{"compound": "VAl", "space_group": "P-6m2", "system": "+4.5% biaxial strain in the (0001) plane, other dimensions held", "method": "DFT-PBEsol", "density of states within about 0.2 eV of the Fermi level [states/eV per atom]": 0.775, "mean Fermi velocity [10⁵ m/s]": 3.439, "energy relative to the unstrained cell [meV/atom]": 58.31, "mean in-plane stress, positive in tension [GPa]": 13.34}
{"compound": "HfSSe", "system": "two-dimensional crystal", "method": "PET-OMAD-S (machine-learned potential)", "formation energy [eV per atom]": -1.45}
{"compound": "BaPbSn2O6", "space_group": "Amm2", "method": "DFT-PBEsol", "calculated band gap [eV]": 0.95}
{"compound": "Fe2PtNi", "space_group": "Cmmm", "method": "PET-OMat-S (machine-learned potential)", "shear modulus (Hill average) [GPa]": 96.25, "Young's modulus (Hill average) [GPa]": 245.2, "Poisson's ratio (Hill average)": 0.274, "longitudinal speed of sound in a polycrystal [km/s]": 5.088, "transverse speed of sound in a polycrystal [km/s]": 2.840, "elastic Debye temperature [K]": 403.4}
{"compound": "Ga2NP", "space_group": "R3m", "method": "DFT-PBE", "volume [Å³ per atom]": 16.2}
{"compound": "HfGeO4", "space_group": "R-3m", "method": "DFT-PBEsol", "hole mass (harmonic mean over directions) [m_e]": 0.915}
{"compound": "FeCoB2", "space_group": "I-4m2", "system": "+2% uniaxial strain along [100]", "method": "DFT (LDA)", "calculated band gap [eV]": 0.00}
{"compound": "spinel LiZnNbO4", "system": "+0.5% biaxial strain in the (100) plane", "method": "DFT-PBEsol", "energy relative to the unstrained cell [meV/atom]": 0.243, "mean in-plane stress, positive in tension [GPa]": 1.046}
{"compound": "Rb3Cl2I", "space_group": "P-6m2", "method": "DFT (LDA)", "bulk modulus [GPa]": 19}
{"compound": "ordered Sn0.5Si0.5O2", "space_group": "P63", "method": "DFT-PBEsol", "volume [Å³ per atom]": 19.2}
{"compound": "Sb2Ga2PAs3", "space_group": "Cm", "method": "PBE+D3", "remark": "doubtful: it includes the strain energy of another functional's geometry", "formation energy [eV per atom]": -0.09}
{"compound": "TaS2", "system": "two-dimensional crystal", "method": "DFT-PBEsol", "density of states within about 0.2 eV of the Fermi level [states/eV per atom]": 0.492, "mean in-plane Young's modulus of the sheet [N/m]": 103.0}
{"compound": "ordered Hf0.5Zr0.5O2", "space_group": "P-4m2", "system": "+1.6% biaxial strain in the (110) plane, other dimensions held", "method": "DFT-PBE", "energy relative to the unstrained cell [meV/atom]": 6.651, "mean in-plane stress, positive in tension [GPa]": 5.869}
{"compound": "Ti2MnIr", "space_group": "P4/mmm", "method": "PET-OMat-S (machine-learned potential)", "volume [Å³ per atom]": 14.1}
{"compound": "MnFe2Pt4Ni5", "space_group": "Pmmm", "method": "DFT-r2SCAN", "remark": "doubtful: it includes the strain energy of another functional's geometry", "formation energy [eV per atom]": -0.30}
{"compound": "Zn7S4Se3", "space_group": "R3m", "method": "Stillinger-Weber (force field)", "remark": "without LO-TO splitting", "highest zone-center phonon frequency [cm⁻¹]": 459}
{"compound": "Hf2AlTiC4", "space_group": "Pmmm", "system": "+1% uniaxial strain along [100], other dimensions held", "method": "DFT (LDA)", "calculated band gap [eV]": 0.00}
{"compound": "SrLaMn4O7", "space_group": "P21", "method": "PBE+U", "net magnetic moment [μB per atom]": 0.08}
{"compound": "cubic BaTiO3", "space_group": "Pm-3m", "system": "+2% uniaxial strain along [001], other dimensions held", "method": "DFT-PBEsol", "hole mass (harmonic mean over directions) [m_e]": 1.121, "energy relative to the unstrained cell [meV/atom]": 4.674, "uniaxial stress, positive in tension [GPa]": 5.847}
{"compound": "Sn2Ge2C", "space_group": "Cm", "method": "DFT-PBE", "lattice constant a [Å]": 13.09, "lattice constant b [Å]": 3.948, "lattice constant c [Å]": 9.984, "density [g/cm³]": 5.798, "mean distance to the nearest neighbour [Å]": 2.288, "β of the conventional cell [°]": 118.8}
{"compound": "LaBiAl2O6", "space_group": "Fm-3m", "system": "on the lattice of LaYAl2O6", "method": "DFT-PBEsol", "Poisson's ratio (Hill average)": 0.244, "longitudinal speed of sound in a polycrystal [km/s]": 7.308, "transverse speed of sound in a polycrystal [km/s]": 4.254, "elastic Debye temperature [K]": 644.7}
{"compound": "ordered Mg0.5Cd0.5Se0.25Te0.75", "space_group": "Amm2", "method": "DFT-PBE", "volume [Å³ per atom]": 33.5}
{"compound": "HfZr2In", "space_group": "Fm-3m", "method": "DFT-PBE", "formation energy [eV per atom]": -0.05}
{"compound": "Zr2Mo5CrN8", "space_group": "P2/m", "system": "at 3 GPa", "method": "SCAN", "density of states within about 0.4 eV of the Fermi level [states/eV per atom]": 0.440}
{"compound": "GeSiO4", "space_group": "Cmmm", "method": "DFT (LDA)", "volume [Å³ per atom]": 8.4}
{"compound": "Au2ZnGeS4", "space_group": "I-42m", "method": "DFT-PBEsol", "lattice constant a [Å]": 5.368, "lattice constant c [Å]": 11.51, "density [g/cm³]": 6.613, "mean distance to the nearest neighbour [Å]": 2.326}
{"compound": "Ti3Co3Ge2Si", "space_group": "P-6", "method": "DFT-PBE", "volume [Å³ per atom]": 13.5}
{"compound": "Mg4CuO5", "space_group": "R-3m", "method": "DFT (LDA)", "net magnetic moment [μB per atom]": 0.10}
{"compound": "wurtzite CuI", "method": "MACE-MPA-0 (machine-learned potential)", "volume [Å³ per atom]": 28.2, "lab value": "volume = 28.51 Å³/atom (diffraction)"}
{"compound": "LiNbO3", "space_group": "R3m", "method": "B3LYP", "calculated smallest direct gap [eV]": 5.472, "lab value": "LiNbO3 (R3c): smallest direct gap = 4.0 eV (single crystal, 298 K, direct transition)"}
{"compound": "ordered Ga0.5Al0.5P", "space_group": "R3m", "system": "+2% biaxial strain in the (11-20) plane", "method": "DFT-PBE", "hole mass (harmonic mean over directions) [m_e]": 0.273, "energy relative to the unstrained cell [meV/atom]": 8.599, "mean in-plane stress, positive in tension [GPa]": 3.306}
{"compound": "CoIrPt2CuAl5", "space_group": "Pm", "method": "DFT-PBE", "density of states within about 0.2 eV of the Fermi level [states/eV per atom]": 0.321, "spin polarisation near the Fermi level [%]": -2.42, "largest spin moment on one atom [μB]": 0.467}